2H-NbS2 (P63/mmc), +1.5% biaxial strain in the (0001) plane by GFN1-xTB (tight binding) (remark: doubtful: it relaxed to a cell whose proportions differ from the given one's by over 8%) -> volume 16.0 Å³/atom
GeS2 (I-42d) by DFT-LDA (remark: doubtful: it relaxed to a cell whose proportions differ from the given one's by over 8%) -> volume 21.7 Å³/atom; vs experimental value: volume 22.88 Å³/atom (diffraction)
Hg4SSe2Te (R3m), under biaxial strain of +1.5% in the (10-10) plane by r²SCAN -> volume 30.6 Å³/atom
La2InO2 (I4/mmm), +1.6% biaxial strain in the (001) plane by r2SCAN+SOC -> volume 24.3 Å³/atom
HfNb3Pt4Si4 (Pm) by r²SCAN -> volume 15.4 Å³/atom
SrPd2GaAl (I-4m2) by OFR2 -> volume 19.8 Å³/atom
Sc2CoRh3Sn2 (Fmmm), uniaxial [100] strain of +3% by PET-OMat-S (machine-learned potential) -> volume 16.6 Å³/atom
MgPd2Ag (P4/mmm) by optB88-vdW -> volume 16.3 Å³/atom
Au2MoO4 (Fd-3m) by LAK -> volume 15.7 Å³/atom
B1 MgTe, uniaxial [001] strain of -0.5% by GGA-PBEsol -> volume 25.7 Å³/atom; vs experimental value: unstrained MgTe (P63mc): volume 33.00 Å³/atom (diffraction)
Fe4IrAl5 (P4/mmm) by PET-OMat-S (machine-learned potential) -> volume 12.3 Å³/atom
D022 VPt3 (I4/mmm), under biaxial strain of +1.2% in the (001) plane by SevenNet-0 (machine-learned potential) -> volume 15.1 Å³/atom; vs experimental value: unstrained VPt3 (I4/mmm): volume 14.58 Å³/atom (diffraction)